First-principles data

- tetragonal KCuTiN2 in P-4m2, (001) in-plane biaxial strain of +1%, no out-of-plane cell relaxation: LDA mean electron effective mass 0.48 m_e
- rock-salt GeSe in Fm-3m: PET-OMAD-S (machine-learned potential) shear modulus (Hill average) 32.50 GPa, Young's modulus (Hill average) 84.51 GPa, elastic constant C11 170.5 GPa, elastic constant C12 20.53 GPa, elastic constant C44 17.10 GPa
- Ni: SCAN elastic Debye temperature 550.4 K; vs measured: Debye temperature = 450 K (low-temperature value)
- orthorhombic PtIrGe2 in Pmc2_1, (001) in-plane biaxial strain of +1.6%, no out-of-plane cell relaxation: PBEsol density of states within about 0.2 eV of the Fermi level 0.166 states/eV per atom, energy relative to the unstrained cell 8.968 meV/atom, mean in-plane stress, positive in tension 5.651 GPa
- ZnO, 2D slab: PBE electron affinity 3.6 eV
- orthorhombic H in Cmmm: r2SCAN+D3(BJ) (remark: doubtful) mean electron effective mass 0.78 m_e
- orthorhombic HfNbSi4 in Amm2: PBEsol volume 15 Å³/atom
- GeSi2O6 in C2, +2.4% uniaxial strain along [001], other dimensions held: PBEsol energy relative to the unstrained cell 1.798 meV/atom, uniaxial stress, positive in tension 2.217 GPa
- rhombohedral K4ZnSbAs in R3m: PBE shear modulus (Hill average) 6.27 GPa, Young's modulus (Hill average) 16.31 GPa, elastic constant C11 24.69 GPa, elastic constant C12 7.94 GPa, elastic constant C13 5.74 GPa
- Ti2InN MAX phase, +3% axial strain in the [0001] direction: LDA volume 14 Å³/atom
- tetragonal BaTiO3: PBEsol (remark: without LO-TO splitting) highest zone-center phonon frequency 516 cm-1; vs measured: highest zone-centre phonon = 515 cm⁻¹ (single crystal, Raman)
- orthorhombic MgGePb2N4 in Ama2: optB88-vdW volume 16 Å³/atom